Within r2SCAN+rVV10, the Au_Pb defect in zero-dimensional perovskite Cs4PbBr6 (1 of 4 replaced) is found to have a calculated maximum gap around the Fermi energy of 2.489 eV and a calculated energy separation between the highest filled and lowest empty states of 0.741 eV. In experiments on undoped Cs4PbBr6 (R-3c), the optical gap is 3.6 eV (powder, 295 K, diffuse reflectance).
Within r²SCAN, the Te_Zn defect (site 1 of 2) in orthorhombic Zn3V2O8 (space group Cmce, orthorhombic) (1 of 6 replaced) is found to have a calculated maximum gap around the Fermi energy of 1.435 eV and a calculated energy separation between the highest filled and lowest empty states of 0.000 eV. Experiment gives undoped Zn3V2O8 (Cmce) a band gap of 2.96 eV (powder, UV-vis absorption edge with integrating sphere).
A neutral O interstitial in Zr3GeO8 (space group I-42m) (24-atom cell) was studied in HSE, where its calculated maximum gap around the Fermi energy equals 5.621 eV and its calculated energy separation between the highest filled and lowest empty states equals 5.621 eV.
Within r2SCAN+rVV10, orthorhombic RbBeF3 (space group P212121, orthorhombic) is found to have a calculated maximum gap around the Fermi energy of 7.778 eV and a calculated energy separation between the highest filled and lowest empty states of 7.778 eV.
Within DD-RSH-CAM, orthorhombic InGaAl2Sb4 (space group Amm2, orthorhombic) is found to have a calculated maximum gap around the Fermi energy of 1.051 eV and a calculated energy separation between the highest filled and lowest empty states of 1.051 eV.
P substituting for Mg in MgTe (space group F-43m) (1 in 16) was studied in LDA (remark: doubtful), where its calculated maximum gap around the Fermi energy equals 0.669 eV. When undoped MgTe (F-43m) is measured, the band gap is 3.5 eV (quoted in the Experimental column of Table 1).
Within r2SCAN0, the Sc_La defect in rhombohedral LaCu3S3 (space group R-3, rhombohedral) (1 of 4 replaced) is found to have a calculated maximum gap around the Fermi energy of 3.011 eV and a calculated energy separation between the highest filled and lowest empty states of 3.011 eV.
The neutral V_Sn defect in rhombohedral Cs2Sn2O3 (space group R-3m, rhombohedral) (28-atom simulation cell) was studied in DD-RSH-CAM, where its calculated maximum gap around the Fermi energy equals 2.300 eV.
Within DD-RSH-CAM, the neutral Ti_i defect in monoclinic ZnTiNb2O8 (space group P2, monoclinic) (24-atom simulation cell) is found to have a calculated maximum gap around the Fermi energy of 2.831 eV, a calculated energy separation between the highest filled and lowest empty states of 0.000 eV, a total magnetic moment per cell of 2 μ_B and a max. atomic spin moment m_s of 0.729 μ_B.
The Zn_Mg defect (4-fold site) in hexagonal Mg2Ge3O8 (space group P63mc, hexagonal) (1 of 4 replaced) was studied in TASK, where its calculated maximum gap around the Fermi energy equals 4.567 eV and its calculated energy separation between the highest filled and lowest empty states equals 4.567 eV.
cubic Y2O3 (space group Ia-3) was studied in HSE, where its calculated maximum gap around the Fermi energy equals 5.653 eV and its calculated energy separation between the highest filled and lowest empty states equals 5.653 eV. When it is measured, the band gap is 5.5 eV.
LiTl4F5 (space group I4/m) was studied in HSE03, where its calculated maximum gap around the Fermi energy equals 3.457 eV and its calculated energy separation between the highest filled and lowest empty states equals 3.457 eV.